crystal & space group & theory & remark & result & measured \\
\hline
Ba2PN3 & P-1 & r2SCAN & - & electronic permittivity 5.16; ionic permittivity 16.9; refractive index 2.27; birefringence 0.231; reflectance below the gap 0.151; electronic polarisability 14.3 Å³ per formula unit & - \\
Sr2RhRuO8 & P1 & r²SCAN and HSE06 & - & electronic permittivity 6.10; ionic permittivity 12.0; refractive index 2.47; birefringence 1.257; reflectance below the gap 0.179; electronic polarisability 26.1 Å³ per formula unit & - \\
Y2(CN2)3 & C2/m, #12 & HSE06 & - & electronic permittivity 4.02; refractive index 2.01; birefringence 0.648; reflectance below the gap 0.112; electronic polarisability 16.8 Å³ per formula unit & - \\
K3ScSi2O7 & P63/mmc, #194 & HSE06 & - & electronic permittivity 2.66; refractive index 1.63; birefringence 0.017; reflectance below the gap 0.057; electronic polarisability 15.9 Å³ per formula unit & - \\
KZn(BH4)3 & R3, #146 & HSE06 & - & electronic permittivity 2.22; refractive index 1.49; birefringence 0.074; reflectance below the gap 0.039; electronic polarisability 13.4 Å³ per formula unit & - \\
Yb(H2PO2)3 & C2/m, #12 & HSE06 & - & electronic permittivity 2.54; refractive index 1.59; birefringence 0.051; reflectance below the gap 0.052; electronic polarisability 15.7 Å³ per formula unit & - \\
GaGeAsS & P3m1, #156 & HSE06 & - & electronic permittivity 8.05; refractive index 2.84; birefringence 0.519; reflectance below the gap 0.229; electronic polarisability 15.5 Å³ per formula unit & - \\
SrCaMgBi2 & Cmc21, #36 & r²SCAN and r²SCAN+rVV10 & - & electronic permittivity 10.7; ionic permittivity 7.54; refractive index 3.27; birefringence 0.030; reflectance below the gap 0.282; electronic polarisability 29.7 Å³ per formula unit & - \\
LaTaO4 & I41/a, #88 & HSE06 & - & electronic permittivity 3.93; refractive index 1.98; birefringence 0.030; reflectance below the gap 0.109; electronic polarisability 10.0 Å³ per formula unit & LaTaO4 (monoclinic P21/c): electronic permittivity 4.63 (ceramic, 300 K, infrared reflectivity fit) \\
BaFeN2 & Cmce, #64 & HSE06 & - & electronic permittivity 9.32; refractive index 3.05; birefringence 0.956; reflectance below the gap 0.257; electronic polarisability 11.1 Å³ per formula unit & - \\
MgTiTeO6 & P-31c, #163 & HSE06 & - & electronic permittivity 3.94; refractive index 1.98; birefringence 0.324; reflectance below the gap 0.109; electronic polarisability 11.9 Å³ per formula unit & - \\
MgPdPt2O6 & Cmmm, #65 & HSE06 & - & electronic permittivity 6.83; refractive index 2.61; birefringence 0.246; reflectance below the gap 0.199; electronic polarisability 17.5 Å³ per formula unit & - \\
CdZnTe2 & I-42d, #122 & r²SCAN and r²SCAN+rVV10 & - & electronic permittivity 7.71; ionic permittivity 2.80; refractive index 2.78; birefringence 0.020; reflectance below the gap 0.221; electronic polarisability 20.6 Å³ per formula unit & - \\
Ba2GaTaO6 & Fm-3m, #225 & HSE06 & - & electronic permittivity 4.29; refractive index 2.07; birefringence 0.000; reflectance below the gap 0.122; electronic polarisability 16.4 Å³ per formula unit & - \\
quadruple perovskite LuCu3Fe4O12 & - & r²SCAN+U and HSE06 & has imaginary modes & electronic permittivity 7.86; refractive index 2.80; birefringence 0.000; reflectance below the gap 0.225; electronic polarisability 33.0 Å³ per formula unit; highest polar longitudinal frequency 660 cm-1 & - \\
Al4CO4 & Cmc21, #36 & HSE06 & - & electronic permittivity 3.07; refractive index 1.75; birefringence 0.029; reflectance below the gap 0.075; electronic polarisability 10.9 Å³ per formula unit & Al4CO4 (orthorhombic): refractive index 1.985 (at 589 nm, least principal value) \\
Sr2Cu2ZnO2Se2 & I4/mmm, #139 & HSE06 & - & electronic permittivity 5.93; refractive index 2.44; birefringence 0.046; reflectance below the gap 0.175; electronic polarisability 22.5 Å³ per formula unit & - \\
SrCu2SiS4 & I222, #23 & r2SCAN & has imaginary modes & electronic permittivity 6.07; refractive index 2.46; birefringence 0.154; reflectance below the gap 0.179; electronic polarisability 24.3 Å³ per formula unit; highest polar longitudinal frequency 534 cm-1 & - \\
TlBiTe2 & R-3m, #166 & r²SCAN and r²SCAN+rVV10 & - & electronic permittivity 23.3; ionic permittivity 72.0; refractive index 4.82; birefringence 0.275; reflectance below the gap 0.431; electronic polarisability 29.2 Å³ per formula unit & - \\
Gd2O2Se & P-3m1, #164 & HSE06 & - & electronic permittivity 5.05; refractive index 2.25; birefringence 0.006; reflectance below the gap 0.148; electronic polarisability 12.4 Å³ per formula unit & - \\
CdS & R3m, #160 & HSE06 & - & electronic permittivity 5.11; refractive index 2.26; birefringence 0.011; reflectance below the gap 0.149; electronic polarisability 6.91 Å³ per formula unit & CdS (P63mc): electronic permittivity 5.24, size of the birefringence 0.03 (single crystal); CdS (greenockite): refractive index 2.43 (at 671 nm, lithium light) \\
Cs7Cd3Br13 & I4/mcm, #140 & r²SCAN and r²SCAN+rVV10 & - & electronic permittivity 2.97; ionic permittivity 3.92; refractive index 1.72; birefringence 0.028; reflectance below the gap 0.070; electronic polarisability 83.4 Å³ per formula unit & - \\
AsSe2 & C2 & HSE06 & - & electronic permittivity 9.17; refractive index 3.03; birefringence 0.845; reflectance below the gap 0.253; electronic polarisability 13.9 Å³ per formula unit & - \\
T-YTaO4 & I41/a, #88 & HSE06 & - & electronic permittivity 3.99; refractive index 2.00; birefringence 0.041; reflectance below the gap 0.111; electronic polarisability 8.83 Å³ per formula unit & - \\
Y3Fe5O12 & Ia-3d, #230 & HSE06 & - & electronic permittivity 4.60; refractive index 2.15; birefringence 0.000; reflectance below the gap 0.133; electronic polarisability 31.0 Å³ per formula unit & electronic permittivity 5 (garnet, approximate value), refractive index 2.22 (single crystal, at 1153 nm) \\
CaPdTeO6 & P-31c & r2SCAN & - & electronic permittivity 4.66; ionic permittivity 5.15; refractive index 2.16; birefringence 0.504; reflectance below the gap 0.135; electronic polarisability 15.3 Å³ per formula unit & - \\
NaGe2VO6 & C2/c, #15 & r²SCAN+U and HSE06 & - & electronic permittivity 3.39; ionic permittivity 5.68; refractive index 1.84; birefringence 0.056; reflectance below the gap 0.087; electronic polarisability 12.2 Å³ per formula unit & - \\
NbO2 & I41/a, #88 & r2SCAN & - & electronic permittivity 10.9; ionic permittivity 17.1; refractive index 3.30; birefringence 0.027; reflectance below the gap 0.286; electronic polarisability 6.44 Å³ per formula unit & NbO2 (low-temperature phase (distorted rutile), I41/a): electronic permittivity 7.2 (in the basal plane, 298 K, IR reflectance oscillator fit) \\
x-Ca2SiO4 & P21/c, #14 & HSE06 & - & electronic permittivity 2.66; refractive index 1.63; birefringence 0.014; reflectance below the gap 0.058; electronic polarisability 8.46 Å³ per formula unit & Ca2SiO4 (larnite, P21/c): size of the birefringence 0.023 (at 589 nm); Ca2SiO4 (β (larnite), P21/c): refractive index 1.715 (at 589 nm) \\
SrCuAs & P63/mmc & HSE06 & - & electronic permittivity 10.2; refractive index 3.19; birefringence 0.513; reflectance below the gap 0.274; electronic polarisability 12.0 Å³ per formula unit & - \\
AgCuPO4 & P21/c, #14 & HSE06 & - & electronic permittivity 3.51; refractive index 1.87; birefringence 0.100; reflectance below the gap 0.092; electronic polarisability 8.90 Å³ per formula unit & - \\
BaSeS & Cmcm & r²SCAN and r²SCAN+rVV10 & - & electronic permittivity 5.32; ionic permittivity 6.22; refractive index 2.31; birefringence 0.385; reflectance below the gap 0.156; electronic polarisability 12.8 Å³ per formula unit & - \\